First-principles data

cadmium monosulfide [No. 186], (11-20)-oriented surface, CdS termination above CdS; r²SCAN+rVV10; scalar surface stress ½ Tr f (positive if tensile): 0.2 N/m
monoclinic ZrO2 [P21/c], In on Zr's site; r2SCAN meta-GGA; ε(0/-1) − Ev: 0.08 eV
YAgTe2 [No. 113], Y(Ag), defect formation energy minimized over growth conditions; r²SCAN+rVV10 with HSE06 band edges; defect formation energy with EF halfway between the VBM and CBM: 1.82 eV
Cu3PSe4 [Pmn21], (100) surface, ending in Cu2Se2 over CuPSe2, from the bulk band edges; HSE06 hybrid DFT; ionization energy: 5.98 eV
β-Fe2O(PO4) [I41/amd]; r2SCAN meta-GGA; volume: 11.2 Å³/atom [expt.: volume 11.08 Å³/atom (293 K, diffraction)]
Al8SbAs7 [F-43m]; r2SCAN meta-GGA; volume: 23.7 Å³/atom
Ge5F12 [P21/c]; r²SCAN+rVV10; volume: 14.2 Å³/atom [expt.: volume 15.12 Å³/atom (diffraction)]
ordered CdTe0.75Se0.25 [No. 160], (11-20)-oriented surface, Cd4Te3Se termination above Cd4Te3Se, from the bulk band edges; r²SCAN+rVV10; conduction band minimum below the vacuum level: 4.72 eV
Sr2VN3 [C2/c], Ni on V's site, in the growth that favours it most; r²SCAN with HSE06 band edges (remark: further charges may be stable); defect formation energy with EF halfway between the VBM and CBM: 2.55 eV
ordered SnSe1.5S0.5 [No. 2], (10-1)-oriented surface, Se (out of Sn2Se3) termination above S, Sn2Se2 (out of Sn2Se3) and Sn2Se3, from the bulk band edges; HSE06 hybrid DFT; conduction band minimum below the vacuum level: 5.82 eV
K5AuP2 [No. 194], (10-10)-oriented surface, half a layer of K termination above K3AuP2, from the bulk band edges; HSE06 hybrid DFT; conduction band minimum below the vacuum level: 0.75 eV
barium disulfide [No. 15], F(S); r²SCAN+rVV10 with HSE06 band edges (remark: further charges may be stable); ε(+1/-1) − Ev: 0.93 eV; Ec − ε(+1/-1): 1.77 eV
tilasite (CaMg(AsO4)F), S(F); r²SCAN with HSE06 band edges (remark: further charges may be stable); no-phonon line energy for hole trapping by the defect in charge state -1: 3.59 eV; relaxation energy for hole capture in charge state -1: 1.75 eV; mean phonon energy Eph for capture of a hole by the -1 charge state: 42 meV; classical energy barrier for hole capture by multiphonon emission at charge -1: 0.48 eV; photoluminescence peak energy for radiative recombination of a valence-band hole with the defect in charge state -1: 1.84 eV; emission bandwidth at 300 K for hole capture by a center of charge -1: 0.78 eV
BaSrAg2Te2F2 [P4mm], Li on Sr's site, in the growth that favours it most; r²SCAN with HSE06 band edges; E_form at the VBM (q = 0): 1.58 eV; E_form at the VBM (q = -1): 1.64 eV
β-gallium sesquioxide [No. 12], (C(O)–Zn(Ga)) defect complex; r2SCAN meta-GGA (remark: the host may rearrange around C_O–Zn_Ga(+5); C_O–Zn_Ga(+5) may not be converged); ε(+5/+3) − Ev: 0.79 eV
RbSn2(PO4)3 [R-3], O vacancy, site 18f at 0.03 0.83 0.1; r²SCAN with HSE06 band edges; no-phonon line energy for hole trapping by the defect in charge state -1: 5.12 eV; relaxation energy for hole capture in charge state -1: 1.31 eV; mean phonon energy Eph for capture of a hole by the -1 charge state: 72 meV; classical energy barrier for hole capture by multiphonon emission at charge -1: 2.78 eV; photoluminescence peak energy for radiative recombination of a valence-band hole with the defect in charge state -1: 3.81 eV; emission bandwidth at 300 K for hole capture by a center of charge -1: 0.77 eV
Y2OS2 [No. 14], F(O); r²SCAN with HSE06 band edges (remark: further charges may be stable); unpaired electron number in the q = +1 state: 0.00; unpaired electron number in the q = 0 state: 1
HfRhCu2 [No. 139], (001)-oriented surface, HfRh termination above 2 Cu; r2SCAN meta-GGA; WF: 4.52 eV
MgCdSn2P4 [No. 82], (001)-oriented surface, half a layer of P termination above CdSn, from the bulk band edges; HSE06 hybrid DFT; ionization energy: 5.80 eV
BaSrTa2O7 [No. 71], (001)-oriented surface, Ba termination above 2 O; r2SCAN meta-GGA; scalar surface stress ½ Tr f (positive if tensile): -1.2 N/m
CdGeAs0.208P1.792 [No. 122], disordered solid solution; r²SCAN+rVV10; mixing energy: 1.7 meV/atom; Ω (regular solution model): 0.036 eV per shared site; ρ: 4.73 g cm⁻³; (V − V_Vegard)/V_Vegard: 0.0 %
Ag3O [P-31m], (10-11) surface, ending in Ag over O; r2SCAN meta-GGA; Δz of surface Ag (positive away from the slab center): -0.20 Å
hafnium(IV) oxide [No. 29], (Al(Hf)–La(Hf)) defect complex; HSE06 hybrid DFT (remark: the host may rearrange around Al_Hf–La_Hf(0)); net magnetic moment of the defect with charge 0: 0 Bohr magnetons
BaCuSi2P3 [No. 11], (10-2)-oriented surface, BaCu termination above Si2P; r2SCAN meta-GGA; Δz of surface Ba (positive away from the slab center): -0.10 Å; Δz of surface Cu (positive away from the slab center): -0.03 Å
TaCo4Ga3 [No. 139], (001)-oriented surface, half a layer of Ga termination above 2 Co; r2SCAN meta-GGA; scalar surface stress ½ Tr f (positive if tensile): 1.0 N/m
Ba7Al4Ge9 [Fmm2], (111) surface, ending in BaGe over Ge; r2SCAN meta-GGA; WF: 2.63 eV
6H-carborundum, V(Si), 2b site at fractional coordinates 1/3, 2/3, 0.17, optimal growth conditions for forming this defect; r²SCAN with HSE06 band edges; E_form at the VBM (q = -4): 17.55 eV
Nb5Ge3 [No. 140], (101)-oriented surface, Nb termination above Ge; r2SCAN meta-GGA; WF: 4.02 eV
HgBeSe2 [Pna21], Se on Hg's site, in the growth that favours it most; r²SCAN with HSE06 band edges; E_form at the VBM (q = +2): 0.83 eV; E_form at the VBM (q = +1): 0.97 eV; E_form at the VBM (q = 0): 1.39 eV; E_form at the VBM (q = -1): 2.98 eV; E_form at the VBM (q = -2): 4.20 eV
YRhSi [No. 62], (101)-oriented surface, Y2Si termination above Rh; r2SCAN meta-GGA; γ_surf: 1.25 J/m2
LaAgOS [P4/nmm], (001) surface, ending in half a plane of Ag over S; r2SCAN meta-GGA; calculated electronic band gap of the surface: 1.53 eV
zinc monoxide [No. 216], (110)-oriented surface, ZnO termination above ZnO, from the bulk band edges; HSE06 hybrid DFT; conduction band minimum below the vacuum level: 4.55 eV [expt.: ZnO (wurtzite, P63mc): electron affinity 4.35 eV]